{"compound": "Na₂KPOS₃", "space_group": "#8", "system": "at 0.5 GPa", "method": "r²SCAN", "unit-cell edge length a [Å]": 7.692, "unit-cell parameter b [Å]": 9.535, "lattice parameter c [Å]": 5.717, "ρ_calc [g/cm³]": 2.200, "avg. NN distance rNN [Å]": 2.098, "smallest first-neighbour distance of phosphorus [Å]": 1.531}
{"compound": "AgNa₂Cl₃", "space_group": "#71", "system": "-2% biaxial strain in the (001) plane", "method": "HSE06", "unit-cell edge length a [Å]": 3.921, "unit-cell parameter b [Å]": 5.517, "lattice parameter c [Å]": 12.15, "ρ_calc [g/cm³]": 3.287, "avg. NN distance rNN [Å]": 2.759, "smallest first-neighbour distance of chlorine [Å]": 2.759}
{"compound": "BeZnS2", "space_group": "P3m1", "system": "-2% uniaxial strain along [1-100]", "method": "r²SCAN", "unit-cell edge length a [Å]": 3.572, "lattice parameter c [Å]": 6.009, "ρ_calc [g/cm³]": 3.417, "avg. NN distance rNN [Å]": 2.159, "smallest first-neighbour distance of sulfur [Å]": 2.099, "largest S–ligand distance in the first coordination shell [Å]": 2.312}
{"compound": "ordered Ba₀.₅Sr₀.₅Al₂S₂Se₂", "space_group": "#21", "system": "at 4 GPa", "method": "r²SCAN", "unit-cell edge length a [Å]": 5.986, "unit-cell parameter b [Å]": 10.59, "lattice parameter c [Å]": 10.67, "ρ_calc [g/cm³]": 3.813, "avg. NN distance rNN [Å]": 2.398, "smallest first-neighbour distance of barium [Å]": 3.180}
{"compound": "Ag2CdI4", "space_group": "I-42m", "method": "r²SCAN", "unit-cell edge length a [Å]": 6.516, "lattice parameter c [Å]": 12.71, "ρ_calc [g/cm³]": 5.143, "avg. NN distance rNN [Å]": 2.829, "smallest first-neighbour distance of silver [Å]": 2.846, "largest Ag–ligand distance in the first coordination shell [Å]": 2.846}
{"compound": "TaGa₂AsO₈", "space_group": "#65", "system": "-1.2% biaxial strain in the (010) plane", "method": "r²SCAN", "unit-cell edge length a [Å]": 6.226, "unit-cell parameter b [Å]": 6.575, "lattice parameter c [Å]": 5.876, "ρ_calc [g/cm³]": 7.226, "avg. NN distance rNN [Å]": 1.872, "smallest first-neighbour distance of arsenic [Å]": 1.816}
{"compound": "Pt₂Ta₂HfS₁₀", "space_group": "#12", "system": "-1.5% biaxial strain in the (100) plane", "method": "r2SCAN+D3(BJ)", "unit-cell edge length a [Å]": 13.31, "unit-cell parameter b [Å]": 3.427, "lattice parameter c [Å]": 13.06, "ρ_calc [g/cm³]": 6.992, "avg. NN distance rNN [Å]": 2.406, "smallest first-neighbour distance of platinum [Å]": 2.364}
{"compound": "IrRu₃", "space_group": "#194", "method": "r²SCAN", "unit-cell edge length a [Å]": 5.425, "lattice parameter c [Å]": 4.287, "ρ_calc [g/cm³]": 15.06, "avg. NN distance rNN [Å]": 2.652, "minimum distance from Ru to any other atom [Å]": 2.649}
{"compound": "InPtZrLi", "space_group": "#216", "method": "r²SCAN", "unit-cell edge length a [Å]": 6.508, "ρ_calc [g/cm³]": 9.835, "avg. NN distance rNN [Å]": 2.818, "smallest first-neighbour distance of indium [Å]": 2.818, "largest In–ligand distance in the first coordination shell [Å]": 2.818}
{"compound": "ReB2-type RuB2", "space_group": "P63/mmc", "system": "-1% uniaxial strain along [0001]", "method": "r²SCAN", "unit-cell edge length a [Å]": 2.919, "lattice parameter c [Å]": 7.173, "ρ_calc [g/cm³]": 7.696, "avg. NN distance rNN [Å]": 1.960, "smallest first-neighbour distance of ruthenium [Å]": 2.177, "largest Ru–ligand distance in the first coordination shell [Å]": 2.197, "measured": "unstrained RuB2 (Pmmn): density 7.567 g/cm³ (X-ray)"}
{"compound": "TaLuS₄", "space_group": "#15", "system": "+0.5% uniaxial strain along [001]", "method": "HSE06", "unit-cell edge length a [Å]": 7.782, "unit-cell parameter b [Å]": 13.37, "lattice parameter c [Å]": 6.091, "ρ_calc [g/cm³]": 6.358, "avg. NN distance rNN [Å]": 2.423, "smallest first-neighbour distance of lutetium [Å]": 2.682}
{"compound": "Al₅In₂Sb₄As₃", "space_group": "#160", "system": "at 2 GPa", "method": "HSE06", "unit-cell edge length a [Å]": 4.256, "lattice parameter c [Å]": 72.86, "ρ_calc [g/cm³]": 4.690, "avg. NN distance rNN [Å]": 2.541, "smallest first-neighbour distance of antimony [Å]": 2.620, "largest Sb–ligand distance in the first coordination shell [Å]": 2.793}
{"compound": "H-phase AlTi₂N", "method": "r²SCAN", "unit-cell edge length a [Å]": 2.978, "lattice parameter c [Å]": 13.61, "ρ_calc [g/cm³]": 4.345, "avg. NN distance rNN [Å]": 2.263, "smallest first-neighbour distance of titanium [Å]": 2.077, "largest Ti–ligand distance in the first coordination shell [Å]": 2.077, "measured": "a = 2.989, c = 13.614 Å (211 MAX phase), density 4.29 g/cm³ (hexagonal H phase, calculated from lattice parameters)"}
{"compound": "InTlK₂Cl₈", "space_group": "#82", "system": "at 3 GPa", "method": "r²SCAN", "unit-cell edge length a [Å]": 6.673, "lattice parameter c [Å]": 14.35, "ρ_calc [g/cm³]": 3.540, "avg. NN distance rNN [Å]": 2.514, "smallest first-neighbour distance of indium [Å]": 2.377, "largest In–ligand distance in the first coordination shell [Å]": 2.377}
{"compound": "ordered AlP₀.₅As₀.₅", "space_group": "#115", "system": "at 4 GPa", "method": "r²SCAN", "unit-cell edge length a [Å]": 3.884, "lattice parameter c [Å]": 5.491, "ρ_calc [g/cm³]": 3.205, "avg. NN distance rNN [Å]": 2.365, "smallest first-neighbour distance of phosphorus [Å]": 2.352, "largest P–ligand distance in the first coordination shell [Å]": 2.352}
{"compound": "SnCa₃Sr₃S₈", "space_group": "#166", "system": "+1.5% uniaxial strain along [11-20]", "method": "r²SCAN", "unit-cell edge length a [Å]": 8.182, "lattice parameter c [Å]": 20.41, "ρ_calc [g/cm³]": 3.164, "avg. NN distance rNN [Å]": 2.768, "smallest first-neighbour distance of sulfur [Å]": 2.613, "largest S–ligand distance in the first coordination shell [Å]": 2.997}
{"compound": "Zn₄Hg₂S₃Se₃", "space_group": "#156", "method": "HSE06", "unit-cell edge length a [Å]": 4.046, "lattice parameter c [Å]": 19.88, "ρ_calc [g/cm³]": 5.865, "avg. NN distance rNN [Å]": 2.415}
{"compound": "TiSi₃C₄", "space_group": "#160", "system": "at 16 GPa", "method": "r²SCAN", "unit-cell edge length a [Å]": 3.057, "lattice parameter c [Å]": 30.50, "ρ_calc [g/cm³]": 3.635, "avg. NN distance rNN [Å]": 1.862, "smallest first-neighbour distance of titanium [Å]": 1.943, "largest Ti–ligand distance in the first coordination shell [Å]": 2.028}
{"compound": "AlCaF₆", "space_group": "#225", "method": "r²SCAN", "unit-cell edge length a [Å]": 8.072, "ρ_calc [g/cm³]": 2.287, "avg. NN distance rNN [Å]": 1.848, "smallest first-neighbour distance of calcium [Å]": 2.244, "largest Ca–ligand distance in the first coordination shell [Å]": 2.244}
{"compound": "ordered In₀.₂Sc₀.₂Al₀.₆N", "space_group": "#160", "system": "+2.4% uniaxial strain along [0001]", "method": "r²SCAN", "unit-cell edge length a [Å]": 3.227, "lattice parameter c [Å]": 41.18, "ρ_calc [g/cm³]": 4.170, "avg. NN distance rNN [Å]": 1.959, "smallest first-neighbour distance of scandium [Å]": 2.039, "largest Sc–ligand distance in the first coordination shell [Å]": 2.172}
{"compound": "AuPdTi", "space_group": "#107", "method": "r²SCAN", "unit-cell edge length a [Å]": 3.354, "lattice parameter c [Å]": 8.512, "ρ_calc [g/cm³]": 12.18, "avg. NN distance rNN [Å]": 2.720, "smallest first-neighbour distance of titanium [Å]": 2.711, "largest Ti–ligand distance in the first coordination shell [Å]": 2.944}
{"compound": "ordered Zn₀.₅Cd₀.₂₅Hg₀.₂₅S₀.₇₅Se₀.₂₅", "space_group": "#6", "system": "-2.4% biaxial strain in the (001) plane", "method": "HSE06", "unit-cell edge length a [Å]": 6.488, "unit-cell parameter b [Å]": 3.916, "lattice parameter c [Å]": 7.205, "ρ_calc [g/cm³]": 5.615, "avg. NN distance rNN [Å]": 2.403, "smallest first-neighbour distance of cadmium [Å]": 2.528}
{"compound": "Al₃Cu₃NbTa", "space_group": "#99", "method": "r²SCAN", "unit-cell edge length a [Å]": 3.844, "lattice parameter c [Å]": 7.924, "ρ_calc [g/cm³]": 7.735, "avg. NN distance rNN [Å]": 2.631}
{"compound": "rutile GeO₂", "method": "r²SCAN", "unit-cell edge length a [Å]": 4.411, "lattice parameter c [Å]": 2.870, "ρ_calc [g/cm³]": 6.224, "avg. NN distance rNN [Å]": 1.877, "smallest first-neighbour distance of germanium [Å]": 1.877, "largest Ge–ligand distance in the first coordination shell [Å]": 1.909, "measured": "a = 4.396 Å (298 K, X-ray powder diffraction), density 6.24 g/cm³ (tetragonal)"}
{"compound": "Al₂Hg₂Sr", "space_group": "#139", "method": "r²SCAN", "unit-cell edge length a [Å]": 4.374, "lattice parameter c [Å]": 12.22, "ρ_calc [g/cm³]": 7.711, "avg. NN distance rNN [Å]": 2.858}
{"compound": "AgSr₂LiO₄", "space_group": "#123", "method": "r²SCAN", "unit-cell edge length a [Å]": 5.711, "lattice parameter c [Å]": 3.395, "ρ_calc [g/cm³]": 5.309, "avg. NN distance rNN [Å]": 2.168}
{"compound": "WKCsO₂F₄", "space_group": "#8", "system": "-1.5% biaxial strain in the (001) plane", "method": "r²SCAN", "unit-cell edge length a [Å]": 10.76, "unit-cell parameter b [Å]": 5.875, "lattice parameter c [Å]": 5.021, "ρ_calc [g/cm³]": 4.853, "avg. NN distance rNN [Å]": 2.099, "smallest first-neighbour distance of oxygen [Å]": 1.794}
{"compound": "4H-SiC", "system": "started as P63mc", "method": "r²SCAN", "unit-cell edge length a [Å]": 3.077, "lattice parameter c [Å]": 10.07, "ρ_calc [g/cm³]": 3.225, "avg. NN distance rNN [Å]": 1.884, "minimum distance from Si to any other atom [Å]": 1.883, "measured": "a = 3.08 Å (4H, may contain about 1 at% Al, X-ray diffraction), density 3.22 g/cm³ (4H, 298 K, from lattice parameters)"}
{"compound": "CuMgF₄", "space_group": "#14", "method": "HSE06", "unit-cell edge length a [Å]": 5.460, "unit-cell parameter b [Å]": 4.638, "lattice parameter c [Å]": 5.725, "ρ_calc [g/cm³]": 4.016, "avg. NN distance rNN [Å]": 1.931, "lattice parameter β (conventional cell) [°]": 110.8}
{"compound": "RuTiK₂O₆", "space_group": "#38", "method": "r²SCAN", "unit-cell edge length a [Å]": 3.742, "unit-cell parameter b [Å]": 7.139, "lattice parameter c [Å]": 10.67, "ρ_calc [g/cm³]": 3.764, "avg. NN distance rNN [Å]": 1.983}
{"compound": "TlAgSe", "space_group": "#62", "system": "-1.6% biaxial strain in the (010) plane", "method": "HSE06", "unit-cell edge length a [Å]": 8.327, "unit-cell parameter b [Å]": 4.746, "lattice parameter c [Å]": 7.502, "ρ_calc [g/cm³]": 8.765, "avg. NN distance rNN [Å]": 2.861, "smallest first-neighbour distance of silver [Å]": 2.668, "measured": "TlAgSe (Pnma): a = 7.476, b = 4.638, c = 8.69 Å (on the paper's own axes); unstrained TlAgSe (TiNiSi type, Pnma): density 8.93 g/cm³ (X-ray diffraction)"}
{"compound": "ordered Hg₀.₂₅Zn₀.₇₅Te", "space_group": "#25", "method": "HSE06", "unit-cell edge length a [Å]": 4.412, "unit-cell parameter b [Å]": 8.832, "lattice parameter c [Å]": 6.256, "ρ_calc [g/cm³]": 6.179, "avg. NN distance rNN [Å]": 2.683, "average distance from Zn to its 4 nearest neighbors [Å]": 2.670}